DFT results

DyOCl (P4/nmm) / r2SCAN+rVV10 / formation energy from the elements -3.56 eV atom⁻¹ [experiment: formation enthalpy = -986.2 kJ/mol (powder, average of published experimental values)]
rhombohedral Sc2Hf3B2C4 (R-3m), (01-18) slab / r²SCAN / surface energy per unit area 2.04 J/m²
orthorhombic HfTaMo2C4 (Pnnm) / r²SCAN / shear modulus μ 196 GPa / E 488 GPa
rhombohedral BaZrAs2 (R-3m) / r²SCAN / average volume per atom 27.0 Å³/atom
half-Heusler HfRhAs / r²SCAN / net spin moment 0.00 μB/atom
orthorhombic Na2CuSb (Cmcm), (1 0 0) slab / r2SCAN+rVV10 / ionization energy 2.56 eV
orthorhombic SrO3 (Aea2), neutral vacant strontium site / r²SCAN / change in total supercell magnetisation on introducing a vacancy 0.00 Bohr magnetons
tetragonal CuZn26O27 (I4/mmm) / r2SCANh / average volume per atom 9.6 Å³/atom
triclinic CuNbO3 (P-1) / r²SCAN / net spin moment 0.00 μB/atom
Ni16Be8Si8H (I4mm), no spin / r²SCAN / average volume per atom 9.6 Å³/atom
tetragonal Be2BPN4 (I-4) / r²SCAN / average volume per atom 7.2 Å³/atom
tetragonal GaAl5Sb2As4 (P-4m2) / r2SCAN+rVV10 / calculated density 4.20 g/cm³ / energy relative to the most stable decomposition products 28 meV per atom / cohesive energy 3.75 eV atom⁻¹